FeNi3 in P4/mmm, on the lattice of FePt3
functional: PBEsol
theoretical band gap: 0.00 eV

cubic TaPt7 in #225, on the lattice of TaIr7
functional: MS-B86bl
theoretical band gap: 0.00 eV

orthorhombic Hg4ZnSe4Te in #44, -1% biaxial strain in the (001) plane
functional: r²SCAN
theoretical band gap: 0.00 eV

tetragonal Cs2MgCdP2 in #115
functional: N12-SX
theoretical band gap: 1.56 eV

hexagonal TiNb2AlC2 in #194
functional: MS1
theoretical band gap: 0.00 eV

orthorhombic CuCoSnSe4 in #74, +3% biaxial strain in the (001) plane, other dimensions held
functional: HSEsol
theoretical band gap: 0.72 eV

In2GeS in Pmn21, at 3 GPa
functional: PBEsol
theoretical band gap: 0.00 eV

monoclinic Hf3SSe3Te2 in #8, +1.6% biaxial strain in the (100) plane, other dimensions held
functional: HSE06+D3(BJ)
theoretical band gap: 0.65 eV

Ga2TeSe2 in P1, +1.2% biaxial strain in the (001) plane
functional: HSE06
theoretical band gap: 2.01 eV

monoclinic Hg2Sn2S3Te in #8
functional: HSE06
theoretical band gap: 0.00 eV

monoclinic Zn8AlGa in #12
functional: PBEsol
theoretical band gap: 0.00 eV

orthorhombic KAu2AsO4 in #23
functional: HSE12s
theoretical band gap: 1.44 eV

LaBr3 in P63/mmc
functional: HSE06
theoretical band gap: 3.72 eV
measured: LaBr3 (P63/m): band gap 5.9 eV

monoclinic In2Ga3Sb5 in #8
functional: r²SCAN
remark: doubtful: the gap is so narrow that the bands may be crossed or inverted
theoretical band gap: 0.12 eV
measured: Ga0.6In0.4Sb (alloy, F-43m): band gap 0.4 eV (polycrystal, 300 K, electrical and optical)

alpha-magnesium sesquicarbide, +2% biaxial strain in the (001) plane
functional: PBEsol
theoretical band gap: 1.35 eV

triclinic SrMg3PbN4 in #1, Cm order with 46% unlike pairs
functional: GW (G0W0@r2SCAN)
remark: doubtful: a label or description may not fit the structure that was computed
theoretical band gap: 1.25 eV